Calculated properties

Q: What does r2SCAN give for SrRaSTe in R3m?
A: The volume is 36.9 Å³ per atom.

Task: estimate the revM11 result for zinc cyanamide in R3̄m.
Answer: computed band gap 8.57 eV
When ZnCN2 (I-42d) is measured, the band gap is 4.32 eV (indirect gap).

Q: What does r2SCAN give for CuFeNb₃ in Fmmm (-0.75% equibiaxial strain in (001))?
A: The density of states within about 0.2 eV of the Fermi level is 1.119 states/eV per atom, the energy relative to the unstrained cell is 1.083 meV/atom and the mean in-plane stress, positive in tension is -1.342 GPa.

Task: estimate the r2SCAN result for PdCr₃ in Pm3̄n (remark: doubtful).
Answer: density of states within about 0.2 eV of the Fermi level 1.409 states/eV per atom

Q: What does PBEsol give for LaInZnTe3 in Cmcm?
A: The formation energy is -0.77 eV per atom.

Q: What does HSE06 give for GaAl3BN5 in Cm?
A: The lattice constant a is 9.907 Å, the lattice constant b is 2.999 Å, the lattice constant c is 7.356 Å, the density is 4.018 g/cm³, the mean distance to the nearest neighbour is 1.768 Å and the β of the conventional cell is 118.9 °.

Q: What does LDA give for CdPd₂MgSr in I4̄m2?
A: The volume is 21.0 Å³ per atom.

Q: What does r2SCAN give for BBO in R3c (uniaxially strained by +1% along [0001])?
A: The energy relative to the unstrained cell is 0.202 meV/atom and the uniaxial stress, positive in tension is 0.461 GPa.